Ca₄MgAl₁₀C₁₀ (P3m1, no. 156) was studied in HSE06 hybrid DFT, where its theoretical lowest direct bandgap equals 2.23 eV.
Within HSE06 hybrid DFT, RbErSbF7 (Cmcm) (remark: 4f levels left out) is found to have a theoretical lowest direct bandgap of 5.97 eV.
CaO₂ (C2/c, no. 15) was studied in HSE06 hybrid DFT, where its theoretical lowest direct bandgap equals 5.84 eV.
Zr₂Ta₂O₉ (Amm2, no. 38) was studied in HSE06 hybrid DFT, where its theoretical lowest direct bandgap equals 4.99 eV, its mass density equals 6.27 g/cc and its formation energy with respect to competing phases equals 8 meV/atom.
Within HSE06 hybrid DFT, AgCuB₂Se₄ (P222₁, no. 17) is found to have a theoretical lowest direct bandgap of 2.47 eV.
Sn₃Ge (P4̄, no. 81) was studied in r2SCAN meta-GGA, where its theoretical lowest direct bandgap equals 0.22 eV.
Within HSE06 hybrid DFT, Li₂Ge₂O₅ (Imm2, no. 44) is found to have a theoretical lowest direct bandgap of 4.60 eV.
Within HSE06 hybrid DFT, Cu2CdTiSe4 (I-42m) is found to have a theoretical lowest direct bandgap of 1.67 eV, a mass density of 5.30 g/cc and a formation energy with respect to competing phases of 78 meV/atom.
Within HSE06 hybrid DFT, K₄Pt₃S₅ (P6₃/mcm, no. 193) is found to have a theoretical lowest direct bandgap of 2.58 eV.
As₂TeS₂ (Pnn2, no. 34) was studied in HSE06 hybrid DFT, where its theoretical lowest direct bandgap equals 1.87 eV.
MoO₃ (P2₁/c, no. 14) was studied in HSE06 hybrid DFT, where its theoretical lowest direct bandgap equals 3.31 eV and its mass density equals 4.66 g/cc. When MoO3 (molybdite, orthorhombic, Pnma) is measured, the density is 4.692 g/cm³ (294 K). When MoO3 (orthorhombic alpha-MoO3, Pnma) is measured, the smallest direct gap is 3.2 eV (nanostructure, diffuse reflectance spectroscopy).
Cs₂CdGeO₄ (Pca2₁, no. 29) was studied in HSE06 hybrid DFT, where its theoretical lowest direct bandgap equals 4.25 eV.
Within HSE06 hybrid DFT, BaGa₂Si₂As₂ (R3̄m, no. 166) is found to have a theoretical lowest direct bandgap of 0.68 eV.
Within HSE06 hybrid DFT, RaBa₁₁Te₄O₂₄ (I4₁/a, no. 88) is found to have a theoretical lowest direct bandgap of 5.12 eV.
Within HSE06 hybrid DFT, Cs₂AgSbTe₄ (Fddd, no. 70) is found to have a theoretical lowest direct bandgap of 0.48 eV and a theoretical E_gap with SO coupling of 0.32 eV.
BaSrTiSnO₆ (F4̄3m, no. 216) was studied in PBE0, where its theoretical lowest direct bandgap equals 5.61 eV, its theoretical E_gap with SO coupling equals 5.55 eV, its mass density equals 6.27 g/cc and its formation energy with respect to competing phases equals 19 meV/atom.
Ca₂Mo₃O₈ (P6₃mc, no. 186) was studied in HSE06 hybrid DFT, where its theoretical lowest direct bandgap equals 2.78 eV, its theoretical E_gap with SO coupling equals 2.78 eV, its mass density equals 5.08 g/cc and its formation energy with respect to competing phases equals 20 meV/atom.
Within HSE06 hybrid DFT, Mn₃NbO₈ (P1, no. 1) is found to have a theoretical lowest direct bandgap of 2.61 eV, a mass density of 5.39 g/cc and a formation energy with respect to competing phases of 46 meV/atom.
BaCaSiO₃(CN₂) (Cc, no. 9) was studied in PBE0, where its theoretical lowest direct bandgap equals 5.69 eV, its theoretical E_gap with SO coupling equals 5.58 eV, its mass density equals 3.39 g/cc and its formation energy with respect to competing phases equals 33 meV/atom.
Within HSE06 hybrid DFT, ScIn3Ti2Se10 (C2/m) is found to have a theoretical lowest direct bandgap of 1.30 eV.
Ba₄ZrSb₄ (P1̄, no. 2) was studied in HSE06 hybrid DFT, where its theoretical lowest direct bandgap equals 1.35 eV.
DySBr (Pmmn, no. 59) was studied in HSE06 hybrid DFT (remark: 4f levels left out), where its theoretical lowest direct bandgap equals 3.75 eV and its theoretical E_gap with SO coupling equals 3.69 eV.
Within HSE06 hybrid DFT, Li₃ScTi₄Co₂Ni₃Ge₅ (P1, no. 1) is found to have a theoretical lowest direct bandgap of 1.33 eV.
Within HSE06 hybrid DFT, RbKAl2O4 (Pbca) is found to have a theoretical lowest direct bandgap of 5.82 eV.